Formula, Space group, System, Method, Remark, Result, experiment
Mg₃CuO₄, C2/m, -, PBE+D3(BJ), -, magnetic moment per atom 0.12 Bohr magnetons per atom, -
ordered In₀.₂₅Ga₀.₂₅Al₀.₅N, Ama2, -, r2SCAN+rVV10, -, theoretical energy gap 2.26 eV, -
YMgGe, Cmcm, -, DFT (PBE), -, average DOS within approximately ±0.2 eV of the Fermi level 0.559 states/eV per atom, -
MnIr₂NiAl₄, Cmmm, using the MnCo₂NiAl₄ cell parameters, PW91, -, magnetic moment per atom 0.11 Bohr magnetons per atom, -
HfV2Ni9, R-3m, -, DFT (PBE), -, a-axis length 5.090 angstrom; length of lattice vector c 18.87 angstrom, -
rock-salt ZrC, -, under uniaxial strain of +4.5% in the [001] direction, DFT (PBEsol), -, average DOS within approximately ±0.2 eV of the Fermi level 0.158 states/eV per atom; avg. Fermi velocity vF 5.506 10⁵ m/s, -
wurtzite GaN, P63mc, at 2.5 GPa, DFT (PBE), -, (V − V0)/V0 -1.411 %, -
trigonal Se, -, under uniaxial strain of +3% in the [112̄0] direction, HSE06@PBE, -, theoretical minimum direct energy gap 1.168 eV, unstrained Se (P3221): smallest direct gap 1.95 eV (at an unstated temperature)
Li₂Zn₂NP, R3m, -, SevenNet-0 (machine-learned potential), -, formation energy per atom -0.32 eV/atom, -
Mg2AlNbO6, R3, R3 order with 77% unlike pairs, DFT (PBE), -, relative energy vs. the R3 ordering with 46% heteroatomic pairs 25.30 meV/atom, -
ordered In₀.₆₂₅Ga₀.₃₇₅N, P4̄, -, PET-OMAD-S (machine-learned potential), -, minimum optical phonon frequency ω_min at the Γ point (imaginary modes negative) 92.81 1/cm, -
ordered CdS₀.₄Se₀.₆, C2/m, sheared by +6.75% between the [100] and [010] axes, DFT (PBEsol), -, elastic strain energy 12.25 meV/atom; shear stress τ 2.692 GPa, -
Ti₃VO₆, R3, -, DFT (PBEsol), doubtful, average DOS within approximately ±0.2 eV of the Fermi level 0.277 states/eV per atom; spin polarization ratio near the Fermi energy -40.41 %, -
AlNbMo₂, Fm3̄m, -, MACE-MPA-0 (machine-learned potential), -, G_Hill 17.28 GPa; aggregate Young's modulus Y (VRH) 50.00 GPa; second-order elastic constant C11 157.4 GPa; second-order elastic constant C12 156.4 GPa; second-order elastic constant C44 55.26 GPa; Poisson's ratio (Hill) 0.447, -
Hf3Ta2NbC6, C2/m, -, DFT (PBE), -, average DOS within approximately ±0.4 eV of the Fermi level 0.284 states/eV per atom, -
As₂S₃, C2/m, -, SevenNet-l3i5+D3(BJ) (machine-learned potential), -, average volume per atom 20.2 A^3/atom, As2S3 (P21/c): volume 23.38 Å³/atom (diffraction)
ordered Hf₀.₅Zr₀.₅Se₂, P4̄m2, -, r2SCAN meta-GGA, -, minimum optical phonon frequency ω_min at the Γ point (imaginary modes negative) -50.91 1/cm, -
ZrNbC₂, R3̄m, -, DFT (PBE), -, a-axis length 3.241 angstrom; length of lattice vector c 15.94 angstrom; ρ_calc 7.153 g/cm^3; average distance from each atom to its closest neighbor 2.277 angstrom, -
NaLaTi₂O₆, Imm2, -, DFT (PBE), -, formation energy per atom -3.05 eV/atom, -
WPI, P6̄m2, P = 8 GPa, DFT (PBE), -, average DOS within approximately ±0.2 eV of the Fermi level 0.431 states/eV per atom, -
Ca₃AsSb, Pmm2, under biaxial strain of +2% in the (001) plane, LAK, doubtful, hole effective mass mh* harmonically averaged over directions 1.839 m_e, -
BN, -, "two-dimensional crystal, +1% in-plane biaxial strain", DFT (PBEsol), -, "elastic strain energy 5.779 meV/atom; average in-plane stress σ2D (+ tensile, − compressive) 3.433 N/m", -
CaBrCl, P2/m, under biaxial strain of -1.2% in the (001) plane, DFT (PBEsol), -, electron band mass 0.67 m_e, -
Li₃Cu₅O₄, C2, -, MACE-MPA-0 (machine-learned potential), -, formation energy per atom -1.00 eV/atom, -
Al3As2Sb, P3m1, +1% biaxial strain in the (10-10) plane, r2SCAN meta-GGA, -, hole effective mass mh* harmonically averaged over directions 0.255 m_e; elastic strain energy 2.158 meV/atom; mean in-plane stress σ∥ (positive = tensile) 1.367 GPa, -
Na₄TeO₅, P1̄, under biaxial strain of +2.4% in the (001) plane, MACE-MPA-0 (machine-learned potential), -, average volume per atom 13.5 A^3/atom, unstrained Na4TeO5 (P-1): volume 11.88 Å³/atom (diffraction)
SnPbGe₂, Pmm2, -, PET-OMAD-S (machine-learned potential), -, average volume per atom 30.0 A^3/atom, -
rock-salt VH, Fm3̄m, -, DFT (PBEsol), -, ρ_calc 5.818 g/cm^3; average distance from each atom to its closest neighbor 1.950 angstrom; a-axis length 3.900 angstrom; mean bond length between the V site and its 6 nearest neighbours 1.950 angstrom, VH (phase not stated): density 5.4 g/cm³
Ge₅C₃, P4̄3m, -, SCAN, -, formation energy per atom 0.62 eV/atom, -
Zr₂Ni, I4/mcm, under biaxial strain of +1.2% in the (001) plane, PET-OMat-S (machine-learned potential), -, average volume per atom 18.7 A^3/atom, unstrained Zr2Ni (I4/mcm): volume 18.32 Å³/atom (diffraction)
Sc₄InGaN₆, Pm, -, DFT (PBEsol), doubtful, hole effective mass mh* harmonically averaged over directions 0.571 m_e, -
beta-GaSe, P63/mmc, -, PBE+D3(BJ), -, minimum optical phonon frequency ω_min at the Γ point (imaginary modes negative) 20.61 1/cm, -